First-principles data

PET-OMat-S (machine-learned potential) predicts that Pr5P4S in Immm, orthorhombic has a volume of 26.0 Å³ per atom.
DFT-r2SCAN predicts that CaTiSiGeO7 in P1 has a volume of 12.0 Å³ per atom.
mTASK predicts that Lu2SSe2 in Immm, orthorhombic (+2% [001] uniaxial strain, lateral dimensions fixed) has a hole mass (harmonic mean over directions) of 0.446 m_e.
PBEsol+DMFT predicts that Ca2CoRh3 in R-3m, rhombohedral has a largest lasting moment of a d shell in the paramagnet of 1.032 μB, a largest instantaneous moment of a d shell of 1.648 μB and a mass enhancement of the quasiparticles of 2.073.
r²SCAN-L predicts that BaWSe3 in Pm-3m, cubic has an energy of formation of -0.86 eV per atom.
DFT-r2SCAN gives KGaSe2 in I-42d, tetragonal a hole mass (harmonic mean over directions) of 0.613 m_e.
DFT-PBEsol predicts that RbLiRhF6 in P312 has a bulk modulus of 27 GPa.
HSE06+D3(BJ) gives ZrTiSe4 in P2/m, monoclinic (-2% axial strain in the [010] direction) a volume of 21.7 Å³ per atom. In the lab, unstrained ZrTiSe4 (P2/m) shows a volume of 23.13 Å³/atom (diffraction).
vdW-DF-C09 gives RbLiTiF6 in P312 (remark: without LO-TO splitting) a top optical phonon of 606 cm⁻¹.
SG4 predicts that ZrRuSi in P-62m has a volume of 15.6 Å³ per atom. In the lab, it shows a volume of 15.78 Å³/atom (diffraction).
TASK predicts that Li6UO6 in R-3m, rhombohedral (remark: doubtful) has a hole mass (harmonic mean over directions) of 2.497 m_e.
DFT (LDA) predicts that SrPtF6 in Fm-3m, cubic (+3% equibiaxial strain in (001)) has an energy relative to the unstrained cell of 17.04 meV/atom and a mean in-plane stress, positive in tension of 4.309 GPa.
r²SCANh predicts that RbLiHfF6 in P312, trigonal (constrained to the RbLiTiF6 lattice) has a computed smallest direct gap of 9.469 eV.
HSE06+D3(BJ) gives NbSn2Se4Te2 in P3m1, trigonal a computed band gap of 0.00 eV.
HSE06+D3 predicts that C6H16CoN10O8 in P-1, triclinic (+2.4% equibiaxial strain in (001)) has a largest spin moment on one atom of 2.758 μB.
DFT-r2SCAN gives Zr4Li in C2/m, monoclinic a density of 5.720 g/cm³, a mean distance to the nearest neighbour of 2.901 Å, a lattice constant a of 11.26 Å, a lattice constant b of 3.273 Å, a lattice constant c of 7.905 Å and a β of the conventional cell of 132.2 °.
HSE06@PBE gives Sr3WO6 in Fm-3m, cubic a computed smallest direct gap of 4.623 eV.
PET-OMat-S (machine-learned potential) predicts that Mg2Zn5S5Se2 in R3m, rhombohedral has a volume of 22.0 Å³ per atom.
optB86b-vdW gives Co2Sn3Pb in Fmm2, orthorhombic a density of states within about 0.2 eV of the Fermi level of 0.566 states/eV per atom.
DFT-PBEsol gives Zr3GeO8 in I-42m, tetragonal a computed band gap of 4.04 eV.
PBEsol+DMFT gives Ti2CrCoPt2Al2 in Pmmm, orthorhombic a largest lasting moment of a d shell in the paramagnet of 0.512 μB, a largest instantaneous moment of a d shell of 1.854 μB and a mass enhancement of the quasiparticles of 1.549.
TM predicts that In3Ga3PSb5 in Pmm2 has a density of states within about 0.4 eV of the Fermi level of 0.418 states/eV per atom.
LDA (VWN) gives Sc5Co4Pb in P4/mmm, tetragonal a density of states within about 0.2 eV of the Fermi level of 0.591 states/eV per atom and a largest spin moment on one atom of 0.000 μB.
MACE-MPA-0 (machine-learned potential) predicts that Ag4Zn3 in I4/mmm, tetragonal (remark: doubtful: it relaxed to a cell whose proportions differ from the given one's by over 8%) has a volume of 16.5 Å³ per atom.
DFT-HSE06 predicts that W2MoCo3 in Pmm2, orthorhombic (+2.4% biaxial strain parallel to (010), zero out-of-plane strain) has an energy relative to the unstrained cell of 28.66 meV/atom and a mean in-plane stress, positive in tension of 13.93 GPa.
PET-MAD-S 1.6 (machine-learned potential) gives Na2HgF6 in Fm-3m, cubic an energy of formation of -1.78 eV per atom.
DFT-r2SCAN predicts that Ti2NiZn5 in I4/mmm, tetragonal (+0.5% equibiaxial strain in (110)) has a density of states within about 0.2 eV of the Fermi level of 0.653 states/eV per atom, an energy relative to the unstrained cell of 0.255 meV/atom and a mean in-plane stress, positive in tension of 0.622 GPa.
DFT (LDA) gives AlAsS2 in P2/c (at 6 GPa) a density of states within about 0.2 eV of the Fermi level of 0.155 states/eV per atom.
rev-vdW-DF2 predicts that CdSbO2F in P21/m has a volume of 15.7 Å³ per atom.
DFT-PBEsol predicts that Na2CdBr4 in Cmmm, orthorhombic (remark: without LO-TO splitting) has a top optical phonon of 185 cm⁻¹.
DFT-HSE06 predicts that Ag3AsO4 in P-43n (at 4 GPa) (remark: doubtful) has a computed smallest direct gap of 1.293 eV. Experiment gives Ag3AsO4 (P-43n) at ambient pressure a band gap of 1.6 eV (powder).
MACE-MPA-0 (machine-learned potential) predicts that CaSnTeO6 in P312 has an elastic constant C44 of 39.48 GPa, a Poisson's ratio (Hill average) of 0.282, a longitudinal speed of sound in a polycrystal of 5.654 km/s, a transverse speed of sound in a polycrystal of 3.114 km/s and an elastic Debye temperature of 428.6 K.